DFT results

| crystal | space group | system | method | result | experiment |
|---|---|---|---|---|---|
| tetragonal YVO4 | I41/amd | temperature: 300 | hybrid DFT (HSE06) | largest principal value of the lattice thermal conductivity tensor at room temperature (HSE06, phonon BTE) 11.41 W/m-K; direction-averaged LTC in the isotopically pure limit at room temperature (phonon BTE at the HSE06 level) 8.95 W/m-K; τ_4ph⁻¹/τ_tot⁻¹ for heat-carrying phonons at room temperature (HSE06, Boltzmann equation) 7.0 %; Λ at κ_cum/κ_L = 0.5 (HSE06 phonon BTE, 300 K) 22.0 nm; κ_lat (a axis, 300 K, HSE06 BTE) 7.70 W/m-K; lattice thermal conductivity along the b axis at room temperature from the Boltzmann transport equation with HSE06 7.70 W/m-K | thermal conductivity 8.9 W/(m K) (in the basal plane, 295 K, quasi-one-dimensional flash method) |
| orthorhombic PrPd2Sn4 | Cmcm | - | r2SCAN+rVV10 | ΔH_f -0.65 eV per atom | - |
| orthorhombic AlSiCN | Pmn21 | - | DD-RSH-CAM | computed E_gap 4.51 eV | - |
| tetragonal SrMoO4 | - | temperature: 300, mass of: Sr, mass: 137.3 | Boltzmann equation in r2SCAN, with Sr's mass set to 137.3 | orientation-averaged phonon thermal conductivity at room temperature from the Boltzmann transport equation using r²SCAN and a modified mass for one element 3.60 W/m-K; largest eigenvalue of κ_lat (r2SCAN, phonon BTE, T = 300 K, one element's mass altered) 3.75 W/m-K; lowest directional κ_L at room temperature (r2SCAN, phonon BTE, mass of one element altered) 3.28 W/m-K; κ_lat anisotropy ratio (max/min) at room temperature from the r2SCAN phonon BTE with mass substitution on a single element 1.14; direction-averaged κ_L at room temperature without isotope scattering (r2SCAN phonon BTE, modified atomic mass for one element) 3.64 W/m-K; r²SCAN BTE mode-averaged phonon linewidth normalized by frequency at room temperature with mass substitution on one element 2.11 % | - |
| orthorhombic CsZnI3 | Cmc21 | - | r2SCAN+rVV10 | ΔH_f -1.15 eV per atom | - |
| LaSbS3 | P21/c | - | Boltzmann equation in r2SCAN+rVV10 | fractional contribution of intermode tunnelling to κ_ph at room temperature from the phonon Boltzmann equation in r2SCAN 17.00 %; anisotropy factor κ_lat(max)/κ_lat(min) at room temperature from the BTE with the r2SCAN meta-GGA 1.80; lattice thermal conductivity along the least conductive direction at room temperature (dispersion-corrected r2SCAN) 0.63 W/m-K; mode-averaged phonon linewidth normalized by frequency at room temperature in r2SCAN with van der Waals corrections 2.9 %; κ_l,avg (300 K, phonon BTE, r2SCAN) 0.89 W/m-K | - |
| MnGa2 | P-1 | gap: HSE06, wavelength: 248, period: 100, width: 30, height: 150 | r2SCAN, with independent particles | 248 nm refractive index (RI) of the film 1.66; Im(ñ) of the film at 248 nm 3.13 | - |
| orthorhombic SrCa2UN4 | Fmm2 | - | DFT (r2SCAN) | G 56 GPa; Young's modulus (Y) 141 GPa | - |
| orthorhombic K3Tl4Te4 | Immm | wavelength: 555, thickness: 200 | DFT (PBEsol) | color coordinate b* -4; chroma in the L*a*b* color space 4; solar absorptance α_s (flat surface) 66 %; daylight transmittance at a film thickness of 200 nm 0.00 %; energy width of the hyperbolic regime 0.13 eV; reflectance contrast between polarisations at 555 nm 6 points | - |
| orthorhombic CaPd2Si | Pnma | - | r2SCAN, from the Fermi surface | ⟨ħω_p⟩ 3.69 eV | - |
| tetragonal Cu2BeSiTe4 | I-42m | temperature: 300, mass of: Be, mass: 65.4 | Boltzmann equation in r2SCAN, with Be's mass set to 65.4 | orientation-averaged phonon thermal conductivity at room temperature from the Boltzmann transport equation using r²SCAN and a modified mass for one element 11.03 W/m-K; largest eigenvalue of κ_lat (r2SCAN, phonon BTE, T = 300 K, one element's mass altered) 12.04 W/m-K; lowest directional κ_L at room temperature (r2SCAN, phonon BTE, mass of one element altered) 9.01 W/m-K; κ_lat anisotropy ratio (max/min) at room temperature from the r2SCAN phonon BTE with mass substitution on a single element 1.34; direction-averaged κ_L at room temperature without isotope scattering (r2SCAN phonon BTE, modified atomic mass for one element) 11.37 W/m-K; r²SCAN BTE mode-averaged phonon linewidth normalized by frequency at room temperature with mass substitution on one element 0.79 % | - |
| orthorhombic SrCaGe | Pnma | temperature: 300, carriers: electrons, doping: 19 | r2SCAN's bands with HSE06's correction to the gap (with spin-orbit coupling) | computed E_g^SOC 0.86 eV | - |
| tetragonal Sr3P2 | I-42d | temperature: 600, bands: hse06, doping: 20 | Boltzmann transport with scattering in proportion to the density of states (r2SCAN's bands fitted to HSE06's, with spin-orbit coupling) | thermoelectric power for 10²⁰ electrons/cm³ at 600 K assuming a relaxation time inversely proportional to the density of states -20 μV/K; Seebeck coefficient α at 600 K for 10²⁰ cm⁻³ hole doping with relaxation time τ ∝ 1/DOS 170 μV/K | - |
| tetragonal VMo2O6 | P42/mnm | gap: HSE06, wavelength: 193, period: 100, width: 30, height: 250 | Meep, on r2SCAN+U | wire-grid transmittance T at λ = 193 nm 12 % | - |
| orthorhombic Mn3Co3Ga2 | Pmmm | - | r2SCAN+DMFT at 600 K with a fixed double counting | change in resistivity ρ on lowering the assumed scattering rate from Γ to Γ/10 8 %; paramagnetic PF (DMFT, 600 K) 0.4 μW/(cm K²); paramagnetic DMFT electronic thermal conductivity at 600 K 11.4 W/m-K | - |
| trigonal GaGeO3 | P-31m | - | DFT (r2SCAN) | r2SCAN-BTE phonon thermal conductivity at room temperature, maximised over all directions 30.01 W/m-K | - |
| Ag3Cu3P2S8 | P1 | - | r2SCAN+rVV10 | theoretical density 4.57 g/cc; E_compound − E_competing phases 6 meV atom⁻¹; cohesive energy (E_coh) 3.66 eV per atom | - |
| cubic Nb3Fe20B6 | Fm-3m | - | DFT (r2SCAN) | ΔH_f -0.17 eV per atom | - |
| C15 ScIr2 | Fd-3m | - | DFT (r2SCAN) | ΔH_f -0.81 eV per atom | formation enthalpy -198.9 kJ/mol, or -0.6872 eV/atom (powder, direct synthesis calorimetry) |
| tetragonal YMn2Pd9 | P4/mmm | - | DFT (r2SCAN) | magnetic moment 0.00 μB per atom | - |
| Cu13Al3 | P4/mmm | (100) surface | DFT (r2SCAN) | γ_surf 1.73 J m-2 | - |
| orthorhombic KAu3Cd2(130) | Cmcm | - | DFT (r2SCAN) | γ_surf 0.59 J m-2 | - |
| orthorhombic LaThTe6 | Amm2 | - | r2SCAN, from the Fermi surface | ⟨ħω_p⟩ 5.47 eV | - |
| monoclinic Sr2Ta2O7 | C2/m | - | DFT (r2SCAN) | magnetic moment 0.00 μB per atom | - |